Task: estimate the optB88-vdW result for the (010) surface of Hf4ZrN5 (Immm) (4.5 Å film) (remark: doubtful: it includes the strain energy of another functional's geometry).
Answer: surface energy σ 1.81 J/m²

Q: What does MACE-MPA-0 (machine-learned potential) give for tetragonal Ti<sub>3</sub>Pt<sub>2</sub>NiGe<sub>3</sub> (I-4m2)?
A: The modulus of rigidity (Hill average) is 53.58 GPa, the Young's modulus (Voigt–Reuss–Hill average) is 143.7 GPa, the C11 is 224.2 GPa, the C12 is 99.00 GPa, the C13 is 127.5 GPa and the C33 is 202.5 GPa.

Q: What does DFT (PBEsol) give for orthorhombic AlGaZnO<sub>4</sub> (Imma)?
A: The theoretical E<sub>gap</sub> is 3.14 eV.

Task: estimate the WC result for the (11-20) surface of rhombohedral Si<sub>3</sub>C (R3m) (film thickness 8.2 Å).
Answer: surface energy σ 1.09 J/m²

Task: estimate the DFT (PBE) result for the (0001) surface of 1T-Li<sub>2</sub>MnO<sub>2</sub> (film thickness 5.2 Å) (remark: doubtful: it includes the strain energy of another functional's geometry).
Answer: surface energy σ 0.40 J/m²

Q: What does DFT (PBEsol) give for HfSi2N4 (I-42d)?
A: The E<sub>form</sub> is -1.23 eV per atom.

Task: estimate the DFT (LDA) result for the (010) surface of monoclinic InAl<sub>5</sub> (C2/m) (film thickness 13.6 Å) (remark: doubtful: it includes the strain energy of another functional's geometry).
Answer: surface energy σ 1.03 J/m²

Q: What does DFT (PBEsol) give for ZrTa2C3 (Immm)?
A: The density of electronic states g(E) within roughly 0.4 eV on either side of the Fermi level is 0.287 states/eV per atom, the unscreened plasma energy averaged over polarisation directions is 6.689 eV, the ρ<sub>0λ</sub> averaged over transport directions is 9.145 10⁻¹⁶ Ω m² and the ΔE<sub>mix</sub> vs. Fm-3m TaC and Fm-3m ZrC is -27.38 meV per atom.

Task: estimate the SevenNet-l3i5+D3(BJ) (machine-learned potential) result for a nanosheet of rhombohedral BiGaCS (R3m) (1-layer-thick film).
Answer: E<sub>form</sub> 0.29 eV per atom

Experimentally, bulk SnSe (orthorhombic layered Pmcn, Pnma) has a smallest direct gap of 1.05 eV (300 K, polarised white-light reflection/transmission).
Q: What does hybrid DFT (HSE06) give for a sheet of α-SnSe (Pnma) (3 layers)?
A: The theoretical minimum direct energy gap is 1.389 eV.

Task: estimate the r²SCAN+rVV10 result for a Mn substitutional on Si (MnSi) in monoclinic Ge<sub>3</sub>Si (C2/m) (1/12 substitution) (remark: doubtful: the moment doesn't fit the electron count, so bands are partly filled on this k-mesh).
Answer: theoretical energy gap between occupied and unoccupied states 0.000 eV

Q: What does DFT (PBE) give for the (100) surface of orthorhombic PtNiSi<sub>2</sub> (Pmn2<sub>1</sub>) (film thickness 7.0 Å) (remark: doubtful: it includes the strain energy of another functional's geometry)?
A: The surface energy σ is 1.60 J/m².

Q: What does vdW-DF give for the (110) surface of double perovskite Ba<sub>2</sub>CaMoO<sub>6</sub> (film thickness 12.0 Å)?
A: The valence band maximum below the vacuum level is 4.80 eV.

When Ta2O5 (phase not stated) is measured, the band gap is 3.9 eV.
Task: estimate the PBE0@PBE result for Ta2O5 (C2/m).
Answer: theoretical widest DOS gap near the Fermi level E<sub>F</sub> 5.641 eV and theoretical energy gap between occupied and unoccupied states 5.641 eV

Q: What does PBE+D3 give for a neutral As-on-In antisite (site 4 of 4) in In7As6Sb (I-4m2) (28-atom cell, from the pure elements) (remark: doubtful: it includes the strain energy of another functional's geometry)?
A: The defect formation energy is 1.27 eV.

Experimentally, Sn (I41/amd) has a mean surface energy of 0.673 J/m² (at melting point, in vacuum, zero creep).
Q: What does DFT (PBE) give for the (100) surface of β-Sn (I41/amd) (5.9 Å film)?
A: The surface energy σ is 0.34 J/m².